Calculated properties

[PET-MAD-S 1.6 (machine-learned potential)] Ti3CN2 (space group P-1), As substituting for N (site 3 of 3), 1 in 12: substitutional energy = 4.84 eV
[PBE] LaS (space group I4/mmm): atomic volume = 25.6 A^3/atom; vs experimental value: LaS (Fm-3m): volume 24.24 Å³/atom (diffraction)
[LDA] InP, (110)-oriented film, ~8 Å thick, outermost P replaced by Sb: E_vac − E_CBM = 3.91 eV
[PET-OMat-S (machine-learned potential)] CaMgCo4O8 (space group Amm2): Voigt–Reuss–Hill shear modulus = 80.99 GPa, VRH Young's modulus = 209.4 GPa, highest Γ-point phonon frequency of the simulation cell = 601.5 1/cm, isotropic Poisson ratio (VRH) = 0.293, longitudinal sound velocity v_l (polycrystalline) = 7.102 km/s, S-wave velocity of the polycrystalline material = 3.846 km/s
[PET-OMAD-S (machine-learned potential)] ζ′-Au5Sn, neutral native Au interstitial, 24-site supercell, μ_Sn at the Sn-rich limit: formation energy = 1.84 eV
[PET-OMat-S+D3(BJ) (machine-learned potential)] InGaS2 (space group P-6m2): heat of formation = -0.64 eV/atom
[PET-OMAD-S+D3(BJ) (machine-learned potential)] In2SSe2 (space group Cm): atomic volume = 23.3 A^3/atom
[r2SCAN] Ga2NAs (space group R3m): electronic density of states near the Fermi level (within about 0.4 eV) = 0.123 states/eV per atom
[PBE] Pb4S3Se (space group R-3m), (11-20) surface, 4.2 Å thick film: E_vac − E_CBM = 3.12 eV
[PBE] CdHgTe2, (11-20)-oriented film, roughly 7 Å in thickness, corresponding to a {110} face of the cubic parent: E_vac − E_CBM = 4.11 eV
[PBE+D3(BJ)] In3GaTe2Se2 (space group Cm), two-dimensional structure, 2-layer slab (remark: doubtful): E_vac − E_CBM = 4.45 eV
[SevenNet-0 (machine-learned potential)] GaAlAs2 (space group P2/m), neutral As antisite on the Ga site, 32-atom simulation cell, with respect to the elemental phases: formation energy = 0.79 eV